Computed values

Within PBEsol0, Al2BiLaO6 (P-3m1) is found to have a calculated minimum vertical band gap of 4.333 eV.
Within r2SCAN0, HfPbLa2O6 (R-3) is found to have a calculated minimum vertical band gap of 4.607 eV.
Within HSE06@PBE, ordered MoS0.5Se1.5 (P-3m1) (+0.8% (0001) biaxial strain) is found to have a calculated minimum vertical band gap of 1.809 eV.
Within PBEsol, Sc4In3YN8 (Pm) is found to have a calculated minimum vertical band gap of 0.953 eV.
CsO (cesium peroxide) (P-62m) was studied in PBEsol+D3, where its calculated minimum vertical band gap equals 2.030 eV.
Within HSE06@PBE, AlGaO3 (R-3) is found to have a calculated minimum vertical band gap of 5.962 eV. Experimentally, AlGaO3 (alloy, R-3c) has a band gap of 6.45 eV (film, XPS energy-loss onset).
cubic perovskite cesium germanium triiodide was studied in PBEsol, where its calculated minimum vertical band gap equals 0.348 eV. In experiments on CsGeI3 (R3m), the band gap is 1.6 eV.
GeZn2O4 (I-42m) was studied in AM05, where its calculated minimum vertical band gap equals 2.231 eV. In experiments on GeZn2O4 (R-3), the band gap is 4.68 eV.
ordered Hf0.5Zr0.5O2 (Pc) (+2% [010] uniaxial strain) was studied in HSE06@PBE, where its calculated minimum vertical band gap equals 6.166 eV.
Within HSE06@PBE, ordered ZnS0.5Se0.5 (R3m) (+1.5% [1-100] uniaxial strain) is found to have a calculated minimum vertical band gap of 2.300 eV.
Within HSE06@PBE, Se (selenium) (P3121) (-2.4% (0001) biaxial strain) is found to have a calculated minimum vertical band gap of 0.730 eV. Experimentally, unstrained Se (P3221) has a smallest direct gap of 1.95 eV (at an unstated temperature).
zinc blende Sn0.5Ge0.5 (at 6 gigapascals) was studied in MS2, where its calculated minimum vertical band gap equals 0.254 eV.
Within HSE06, a sheet of SnGeBi4Se8 (-1.2% biaxial strain in its plane) is found to have a calculated minimum vertical band gap of 0.613 eV.
ZrGeO4 (zirconium germanate) (Cmmm) (at 4.5 gigapascals) was studied in GW (G0W0 from PBE), where its calculated minimum vertical band gap equals 2.940 eV.
TaBiCs4Cl12 (R-3m) was studied in PBE, where its calculated minimum vertical band gap equals 1.210 eV.
SnGeSiN4 (Pm) (-0.5% [100] uniaxial strain) was studied in PBEsol, where its calculated minimum vertical band gap equals 1.629 eV.